First-principles data

Zr3CN2 (Immm) by PBEsol => E_f -1.67 eV/atom
1T-PtTe2 by PBE (remark: doubtful: it includes the strain energy of another functional's geometry) => E_f -0.38 eV/atom [measured: formation enthalpy = -81 kJ/mol (powder, 298.15 K, calorimetry)]
Cd5S4Se (R3m) by PBEsol => E_f -0.62 eV/atom
W6Re (C2/m) by PBEsol => E_f 0.04 eV/atom
HfZrTiSiO8 (I-4m2) by MACE-MPA-0 (machine-learned potential) => E_f -3.32 eV/atom
BiSbSe3 (R3m), sheet, 1 layer by MS2 (remark: doubtful: it includes the strain energy of another functional's geometry) => E_f -0.28 eV/atom
Cs2SnCl3I3 (Fmm2) by r2SCAN (remark: doubtful: it includes the strain energy of another functional's geometry) => E_f -1.48 eV/atom
Al5In3N8 (Cm) by LDA (remark: doubtful: it includes the strain energy of another functional's geometry) => E_f -1.13 eV/atom
NaNbO3 (R3c) by LDA => E_f -2.84 eV/atom [measured: NaNbO3 (orthorhombic, Pbcm): formation enthalpy = -1287 kJ/mol (298 K)]
NiPdGeSi (Pm) by PBE (remark: doubtful: it includes the strain energy of another functional's geometry) => E_f -0.38 eV/atom
AlGa3Te2SeS, free-standing 2D crystal by LDA (remark: doubtful: it includes the strain energy of another functional's geometry) => E_f -0.44 eV/atom
In5PAs4 (R3m) by PBEsol => E_f -0.19 eV/atom
Ga2AsN (Cm) by LDA (remark: doubtful: it includes the strain energy of another functional's geometry) => E_f -0.37 eV/atom
InGaNAs (R3m) by PBE => E_f -0.06 eV/atom
Cd2HfZrO6 (R3) by LDA (remark: doubtful: it includes the strain energy of another functional's geometry) => E_f -2.74 eV/atom
TaNbN2 (P-3m1) by PBEsol => E_f -1.19 eV/atom